Q: What does PET-OMat-S (machine-learned potential) give for LiCdAuSn [F-43m]?
A: The ΔH<sub>f</sub> is -0.26 eV/atom.

Q: What does PBE give for RhIrAl<sub>2</sub> [P4/mmm] (remark: without LO-TO splitting)?
A: The top zone-centre optical mode is 329 cm^-1.

Q: What does PBE give for antiperovskite Sc<sub>3</sub>BPb?
A: The volume per atom is 20.6 A^3/atom.
Experiment gives Sc3BPb (Pm-3m) a volume of 19.75 Å³/atom (diffraction).

Task: estimate the PBEsol result for CaZn4Cu [Cmmm] (+1.5% biaxial strain in the (001) plane).
Answer: cell length a 5.346 angstrom, b lattice parameter 9.110 angstrom, c-axis lattice parameter 4.106 angstrom, volumetric mass density 6.064 g/cm3, nearest-neighbor distance averaged over all atoms 2.623 angstrom and shortest bond length from Ca to its first coordination sphere 3.036 angstrom